Simulation summary

With r2SCAN meta-GGA, we obtain for FeCoSn₂ (space group #191) a DOS near E_F (about ±0.4 eV) of 0.580 states/eV per atom, a spin polarization near the Fermi level of -3.05 % and a largest on-site spin moment of 2.394 μ_B.
With rev-vdW-DF2, we obtain for ScBN₂ (space group #187) a DOS near E_F (about ±0.4 eV) of 0.280 states/eV per atom.
Calculations on TaSbI (space group #187) with r2SCAN+D3(BJ) yield a DOS near E_F (about ±0.4 eV) of 0.700 states/eV per atom.
With DFT (PBE), we obtain for RuCuAl₂ (space group #38) ((001) biaxial strain, ε = -2%) a DOS near E_F (about ±0.4 eV) of 0.334 states/eV per atom.
Calculations on WTiO₄ (space group #31) (+2% biaxial strain in (001), no Poisson relaxation) with DFT (PBEsol) yield a DOS near E_F (about ±0.4 eV) of 0.449 states/eV per atom, an E(ε) − E(0) of 12.91 meV atom⁻¹ and a half-trace of the in-plane stress tensor (compression negative) of 9.752 GPa.
Calculations on paramelaconite (Cu₄O₃) with WC yield a DOS near E_F (about ±0.4 eV) of 0.475 states/eV per atom, a spin polarization near the Fermi level of 3.43 % and a largest on-site spin moment of 0.191 μ_B. In experiments on it, the ordered moment is 0.46 μB (single crystal, for Cu, single-crystal neutron diffraction).
Calculations on Y₄Al₄Ge₃Si (space group #38) ((001) biaxial strain, ε = +1%) with DFT (PBE) yield a DOS near E_F (about ±0.4 eV) of 0.308 states/eV per atom.
Calculations on CdTe₅ (space group #53) (ε_[010] = +1%, uniaxial) with r2SCAN+D3(BJ)-ATM yield a DOS near E_F (about ±0.4 eV) of 0.480 states/eV per atom.
Calculations on ZrCo6Ge3Si3 (space group P-6m2) (+1% biaxial strain in the (0001) plane) with DFT (PBEsol) (remark: doubtful: the average over energy may be far from the value at the Fermi level itself, and can even change the other way) yield a DOS near E_F (about ±0.4 eV) of 0.685 states/eV per atom.
With DFT (PBE), we obtain for Rh₅Ga₂As (space group #55) (+1.5% biaxial strain in (100), no Poisson relaxation) a DOS near E_F (about ±0.4 eV) of 0.554 states/eV per atom.
Calculations on Ti2NbCo4Al5 (space group Pm) (-1.5% biaxial strain in the (100) plane) with DFT (PBEsol) yield a DOS near E_F (about ±0.4 eV) of 0.773 states/eV per atom, an E(ε) − E(0) of 5.119 meV atom⁻¹ and a half-trace of the in-plane stress tensor (compression negative) of -4.249 GPa.
Calculations on Hf2Zr3TiN6 (space group P3m1) (-2.4% biaxial strain in the (0001) plane) with DFT (PBEsol) yield a DOS near E_F (about ±0.4 eV) of 0.324 states/eV per atom, an E(ε) − E(0) of 20.15 meV atom⁻¹ and a half-trace of the in-plane stress tensor (compression negative) of -12.44 GPa.
With DFT (PBE), we obtain for Fe₃Co₄Ni₂Si₃ (space group #164) ((0001) biaxial strain, ε = -1%) a DOS near E_F (about ±0.4 eV) of 0.858 states/eV per atom, a spin polarization near the Fermi level of -47.89 %, a largest on-site spin moment of 2.750 μ_B, an E(ε) − E(0) of 2.066 meV atom⁻¹ and a half-trace of the in-plane stress tensor (compression negative) of -3.516 GPa.
Calculations on WMoAl₁₀ (space group #149) (+2% strain along [112̄0], no Poisson relaxation) with DFT (PBEsol) yield a DOS near E_F (about ±0.4 eV) of 0.198 states/eV per atom, an E(ε) − E(0) of 4.319 meV atom⁻¹ and a σ_uniaxial (tensile > 0) of 4.578 GPa.
Calculations on Hf3ZrTi2N6 (space group P-1) (+1.6% biaxial strain in the (001) plane, other dimensions held) with r2SCAN meta-GGA yield a DOS near E_F (about ±0.4 eV) of 0.377 states/eV per atom, an E(ε) − E(0) of 10.53 meV atom⁻¹ and a half-trace of the in-plane stress tensor (compression negative) of 9.194 GPa.
Calculations on Cu₄Zn₄AsP₃ (space group #215) ((001) biaxial strain, ε = +3%) with DFT-LDA yield a DOS near E_F (about ±0.4 eV) of 0.109 states/eV per atom and a half-trace of the in-plane stress tensor (compression negative) of 2.649 GPa.